First-principles data

| Compound | Symmetry | System | Functional | Remark | Result | observed |
|---|---|---|---|---|---|---|
| LaPd₇ | Fm-3m, no. 225 | neutral La vacancy, 32-atom cell, Pd-rich | PBEsol | - | formation energy E_f 1.61 eV | - |
| ReB2-type WB2 | P63/mmc | - | PBEsol | - | volume 9.4 A^3/atom | WB2 (P6/mmm): volume = 8.03 Å³/atom (diffraction) |
| RuPdO₄ | - | (010) film, about 10 Å thick ({110} on the underlying tetragonal axes) | r²SCAN | - | work function φ 6.55 eV | - |
| Ca₅Cu₂In | Fmmm, no. 69 | neutral Ca vacancy (9-fold site), 32-atom cell | HSE12s | - | near-Fermi-level density of states (DOS, window half-width ≈ 0.4 eV) 0.532 states/eV per atom | - |
| Ti₃FeRh₂ | P4/mmm, no. 123 | (101) surface, 5.6 Å film | PBEsol | - | work function φ 3.75 eV | - |
| BaPbZr2O6 | Cm | H substituting for O (site 4 of 4), 1 in 18 | HSE06 | doubtful: it includes the strain energy of another functional's geometry | ΔE_sub 5.47 eV | - |
| CdHg2Zn2Se5 | I-4m2 | - | PET-OMat-S (machine-learned potential) | - | G_VRH 18.64 GPa; VRH-averaged elastic modulus E 49.41 GPa; single-crystal elastic constant C11 76.39 GPa; single-crystal elastic constant C12 24.36 GPa; single-crystal elastic constant C13 40.00 GPa; single-crystal elastic constant C33 63.11 GPa | - |
| Nb2Pd9Zn | P4/mmm | neutral Pd vacancy (site 2 of 4), 24-atom cell, from the pure elements | MACE-MPA-0 (machine-learned potential) | - | formation energy E_f 2.19 eV | - |
| V5Al3 | I4/mmm | (100) surface, 7.3 Å film | r2SCAN+D3(BJ)-ATM | - | work function φ 4.51 eV | - |
| FeAl5 | Pmma | (001) surface, 20.8 Å film | HSE06 | - | work function φ 4.37 eV | - |
| Sc8C2O | C2/m | neutral C vacancy, 33-atom cell, from the pure elements | PET-OMAD-S (machine-learned potential) | - | formation energy E_f 1.64 eV | - |
| NbNi₉Si₂ | P4/mmm, no. 123 | Ag incorporated on the Ni sublattice (site 1 of 4), 1 in 36 | PBEsol | - | ΔE_sub 2.26 eV | - |
| Ra₂TeH₂ | I4/mmm, no. 139 | (101) surface, 12.7 Å film | HSEsol | - | ionization potential 3.02 eV | - |
| Ta₂Si | I4/mcm, no. 140 | - | r2SCAN+SOC | - | near-Fermi-level density of states (DOS, window half-width ≈ 0.4 eV) 0.492 states/eV per atom | - |
| Sc₆ZnTe₂ | P-62m, no. 189 | (10-10) surface, 13.3 Å film | r²SCAN | - | surface formation energy 0.92 J/m2 | - |
| Mg₂B | C2/m, no. 12 | P incorporated on the B sublattice, 1 in 18 | r²SCAN | - | ΔE_sub 0.07 eV | - |
| hexagonal Gd₂O₃ | - | (11-20) surface, 3.7 Å film | HISS | - | theoretical band-gap energy 4.36 eV | bulk Gd2O3 (Ia-3): band gap = 5.2 eV |
| AlB₃P₂As₂ | P3m1, no. 156 | (11-20) surface, 8.4 Å film | HSE06 | - | theoretical minimum vertical band gap 1.305 eV | - |
| In₃Ga₂As₃Sb₂ | Imm2, no. 44 | (010) surface, 6.5 Å film | PBEsol | doubtful | work function φ 4.54 eV | - |
| xenotime-type DyAsO₄ | - | (110) surface, 5.0 Å film | HSE06 | - | magnetization M 0.83 μB/atom | - |
| MnRuNiAl | F-43m | neutral Ni vacancy, 32-atom cell | r²SCAN | - | average outward displacement of the defect's nearest neighbors -0.042 Å; largest atomic shift in the host crystal 0.056 Å | - |
| Sn₃Pb | I-42d, no. 122 | - | PBEsol | - | formation energy per atom 0.02 eV atom⁻¹ | - |
| In₄Se₃S | Pm, no. 6 | sheet, 1 layer | MACE-MPA-0+D3(BJ) (machine-learned potential) | - | formation energy per atom -0.46 eV atom⁻¹ | - |
| AuIn | P2₁/m, no. 11 | neutral Au vacancy, 24-atom cell | r²SCAN | - | average outward displacement of the defect's nearest neighbors -0.080 Å; largest atomic shift in the host crystal 0.186 Å | - |